Crystal	Symmetry	Case	expt.	Functional	Remark	Result
Ti2WRh3	P4/mmm	-	-	PBEsol	without LO-TO splitting	highest optical phonon frequency at Γ 272 1/cm
wolframite-type magnesium molybdate	P2/c, monoclinic	pressurized to 4 GPa	MgMoO4 (C2/m) at ambient pressure: refractive index 1.84 (powder, at 589 nm, greatest principal value, grain immersion in white light)	PBEsol	-	lowest optical phonon frequency at Γ (imaginary shown as negative) 119.9 1/cm; average ε∞ 4.922; orientationally averaged refractive index in the long-wavelength limit 2.219
cesium calcium magnesium fluoride Cs₂CaMgF₆	Fm-3m, cubic	-	-	r²SCAN+D3(BJ)	without LO-TO splitting	highest optical phonon frequency at Γ 432 1/cm
cadmium gallium oxide Cd₂Ga₂O₅	R3m, rhombohedral	-	-	vdW-DF3-opt1	-	calculated band gap 0.0 eV
Cd2SeS	Cmmm	-	-	PBEsol	-	calculated band gap 0.9 eV
TaVCu6Zn4	I4/mmm	at 15 GPa	-	MACE-MPA-0 (machine-learned potential)	-	lowest optical phonon frequency at Γ (imaginary shown as negative) 91.34 1/cm
half-Heusler PdYSb	-	-	-	PET-MAD-S 1.6+D3(BJ) (machine-learned potential)	-	lowest optical phonon frequency at Γ (imaginary shown as negative) 148.4 1/cm
intermetallic NbAgIn₂	P4/mmm, tetragonal	-	-	PBEsol	-	calculated band gap 0.0 eV